Calculated properties

Compound; Symmetry; System; Theory; Result; measured
rhombohedral Nb7Zr; R-3m, no. 166; -; r2SCAN meta-GGA; bulk modulus 158 GPa; -
GdFeO3; Pnma; -; r2SCAN+U; lowest optical vibration at Γ 83 cm⁻¹; -
tetragonal Bi2Pd2TiCa(001) surface; I-42d, no. 122; -; r2SCAN meta-GGA; surface energy 0.9 J/m2; -
Na4ScAs; I4/mmm; (110) surface; r2SCAN meta-GGA; work function 2.9 eV; -
KBa3O2; Pmmn; -; r2SCAN meta-GGA; energy of formation -1.8 eV/atom; -
ReB2-type OsB2; -; -; r2SCAN meta-GGA; volume 9 Å³/atom; OsB2 (Pmmn): volume 9.18 Å³/atom (diffraction)
Y3S3Cl; Pm-3m; -; r2SCAN, for the best-conducting or the mean polarisation; energy of the lowest plasmon for the best-conducting or the mean polarisation 1.92 eV; -
orthorhombic FeCa6N5(012) surface; Pbcm, no. 57; -; r2SCAN meta-GGA; surface energy 0.8 J/m2; -